Calculations on rhombohedral CSi₆ (space group R3m, rhombohedral) (-0.75% uniaxial strain along [11-20]) with Tersoff (force field) yield a volume per atom of 16.8 Å^3/atom. Calculations on rhombohedral MoSTe (space group R3m, rhombohedral) with PET-OMat-S+D3(BJ) (machine-learned potential) yield a volume per atom of 20.1 Å^3/atom. With MACE-MPA-0 (machine-learned potential), we obtain for tetragonal HfNbO₈VZr (space group I4̄, tetragonal) (at 6 GPa) a volume per atom of 10.8 Å^3/atom. Calculations on rhombohedral Ba₂N (space group R3̄m, rhombohedral) with DFT (PBE) yield a volume per atom of 35.7 Å^3/atom. When it is measured, the volume is 35.03 Å³/atom (293 K, diffraction). With MACE-MPA-0 (machine-learned potential), we obtain for TaW2Mo (space group P2/m) (+2.25% biaxial strain in the (001) plane) a volume per atom of 16.9 Å^3/atom. With EAM (force field), we obtain for trigonal Co₂Fe₃Pt (space group P3̄m1, trigonal) a volume per atom of 11.5 Å^3/atom. With PET-OMat-S (machine-learned potential), we obtain for tetragonal HfO₆SnSr₂ (space group P4/mmm, tetragonal) (at 6 GPa) a volume per atom of 13.5 Å^3/atom. Calculations on orthorhombic O₄SnZn₂ (space group Pbam, orthorhombic) (+1% biaxial strain in the (001) plane) with rigid-ion Morse (force field) yield a volume per atom of 11.5 Å^3/atom.